Simulation summary

| Compound | Space group | System | Method | Remark | Result | expt. |
|---|---|---|---|---|---|---|
| rock-salt ZrN | Fm-3m | at 2.5 GPa | optB88-vdW | - | volume 12.0 Å³ per atom | ZrN (Fm-3m) at ambient pressure: volume 11.99 Å³/atom (diffraction) |
| beta-carborundum | - | under uniaxial strain of +2% in the [001] direction, other dimensions fixed | mBJ | - | calculated band gap 2.25 eV | unstrained SiC (3C, F-43m): band gap 2.36 eV (approximate) |
| WNbAlC | P-6m2 | - | GGA-PBE | - | formation energy -0.32 eV per atom | - |
| half-Heusler titanium cobalt antimonide | F-43m | - | PET-OMat-S+D3(BJ) (machine-learned potential) | - | formation energy -0.70 eV per atom | - |
| L12 PdCu3 | Pm-3m | - | PET-OMAD-S (machine-learned potential) | - | formation energy -0.10 eV per atom | - |
| vacancy-ordered double perovskite cesium chlorostannate | - | +0.5% equibiaxial strain in (001) | r²SCAN | - | density 3.451 g/cm³; mean distance to the nearest neighbour 2.731 Å; shortest distance from Cs to its first shell of neighbours 3.702 Å; longest distance from Cs to its first shell of neighbours 3.719 Å; strain normal to the (001) plane -0.463 % | - |
| Ga | Cmce | +5.4% shear strain between [010] and [001] | GGA-PBE | - | density of states within about 0.2 eV of the Fermi level 0.228 states/eV per atom; mean Fermi velocity 7.397 10⁵ m/s; energy relative to the unstrained cell 6.121 meV/atom; shear stress 1.790 GPa | - |
| titanium | Fm-3m | - | GGA-PBEsol | - | density 4.762 g/cm³; mean distance to the nearest neighbour 2.869 Å; lattice constant a 4.057 Å; shortest distance from Ti to another atom 2.869 Å | Ti (P63/mmc): density 4.5 g/cm³ (wire); Ti (fcc, Fm-3m): a = 4.116 Å (film, nanostructure, nanocrystalline, ECR plasma sputtered on NaCl, X-ray and electron diffraction) |
| beryllium | P6$_3$/mmc | - | PET-OMAD-S (machine-learned potential) | - | volume 7.8 Å³ per atom | volume 8.11 Å³/atom (diffraction) |
| cadmoselite (cadmium(II) selenide) | - | - | PET-OMAD-S (machine-learned potential) | - | elastic constant C44 12.45 GPa; Poisson's ratio (Hill average) 0.373; longitudinal speed of sound in a polycrystal 3.528 km/s; transverse speed of sound in a polycrystal 1.587 km/s; elastic Debye temperature 175.1 K | C44 13.2 GPa, Poisson's ratio 0.37, longitudinal speed of sound 3.86 km/s (single crystal, 300 K, piezoelectrically active mode), transverse speed of sound 1.54 km/s (300 K), Debye temperature 182 K |
| RhIrAl$_2$ | P4/mmm | - | GGA-PBE | - | formation energy -1.00 eV per atom | - |
| caesium peroxide | Immm | +2.4% (001) biaxial strain, out-of-plane dimension fixed | HSE06@PBE | - | calculated band gap 3.25 eV | - |
| muriate of potash | - | - | GGA-PBE | - | volume 32.2 Å³ per atom | volume 31.08 Å³/atom (298 K, diffraction) |
| Mo$_3$Ni | Pm-3m | - | GGA-PBE | - | volume 14.5 Å³ per atom | - |
| TlH$_3$ | Pm-3m | - | DFT-LDA | - | formation energy 0.35 eV per atom | - |
| Na$_2$HgO$_2$ | I4/mmm | pressurized to 2.5 GPa | GGA-PBEsol | without LO-TO splitting | highest zone-center phonon 634 cm⁻¹ | - |
| hexagonal close-packed osmium | - | - | r²SCAN | - | volume 13.9 Å³ per atom | volume 13.99 Å³/atom (diffraction) |
| B2 RuGa | - | pressurized to 3 GPa | DFT-LDA | - | density of states within about 0.2 eV of the Fermi level 0.853 states/eV per atom; mean Fermi velocity 4.975 10⁵ m/s; Drude plasma energy (mean over directions) 7.752 eV; resistivity times mean free path, ρλ (mean over directions) 5.582 10⁻¹⁶ Ω m² | - |
| LaPb$_3$ | Pm-3m | - | PET-OMAD-S (machine-learned potential) | - | bulk modulus 45 GPa | - |
| BN | F-43m | - | rev-vdW-DF2 | - | bulk modulus 375 GPa | bulk modulus 400 GPa (zinc blende, 300 K, adiabatic, derived from elastic constants) |
| HfNb$_2$C | P6$_3$/mmc | - | PET-OMat-S (machine-learned potential) | - | elastic constant C11 169.6 GPa; elastic constant C12 200.9 GPa; elastic constant C13 90.95 GPa; elastic constant C33 270.7 GPa; elastic constant C44 22.82 GPa | - |
| AlBNP | P3m1 | +2.4% equibiaxial strain in (0001) | PET-MAD-S 1.6 (machine-learned potential) | - | energy relative to the unstrained cell 16.24 meV/atom; mean in-plane stress, positive in tension 9.039 GPa | - |
| lanthanum scandium oxide | P-6m2 | pressurized to 1.5 GPa | GGA-PBEsol | without LO-TO splitting | highest zone-center phonon 660 cm⁻¹ | - |
| VTaCP | P-6m2 | - | GGA-PBEsol | - | volume 15.1 Å³ per atom | - |
| alpha-dilithium oxide | - | pressurized to 2.5 GPa | PBE0@PBE | - | calculated band gap 7.41 eV | Li2O (Fm-3m) at ambient pressure: band gap 8.0 eV (single crystal) |
| 3R-copper aluminum dioxide | - | -0.5% equibiaxial strain in (0001) | GGA-PBEsol | - | lowest optical phonon at the zone centre (negative if imaginary) 153.2 cm⁻¹; mean lattice thermal conductivity at 300 K 65.67 W/(m K); lattice thermal conductivity across the c axis at 300 K 60.53 W/(m K); mean lattice thermal conductivity at 300 K with a single isotope of each element 66.65 W/(m K) | unstrained CuAlO2 (delafossite, R-3m): thermal conductivity 3.5 W/(m K) (298 K) |
| NiAs-type vanadium monophosphide | - | - | GGA-PBE | doubtful | mean Fermi velocity 2.298 10⁵ m/s | - |
| zircon-type ScPO4 | I41/amd | - | PET-OMAD-S (machine-learned potential) | - | shear modulus (Hill average) 83.70 GPa; Young's modulus (Hill average) 213.4 GPa; elastic constant C11 274.4 GPa; elastic constant C12 39.86 GPa; elastic constant C13 114.0 GPa; elastic constant C33 392.1 GPa | - |
| CdSnSe2 | P-4m2 | - | r²SCAN | - | density 4.844 g/cm³; mean distance to the nearest neighbour 2.737 Å; lattice constant a 4.475 Å; lattice constant c 6.661 Å; mean distance from the Sn site to its 4 nearest neighbours 2.905 Å | - |
| gallium monophosphide | - | - | GGA-PBEsol | - | calculated smallest direct gap 1.812 eV | smallest direct gap 2.78 eV (E0 end point of the alloy series) |
| GaBPSb | P3m1 | - | LAK | - | formation energy -0.11 eV per atom | - |
| beta-AgI | P63mc | - | GGA-PBEsol | without LO-TO splitting | highest zone-center phonon 124 cm⁻¹ | AgI (P63mc): highest zone-centre phonon 112 cm⁻¹ (nanostructure, Raman scattering) |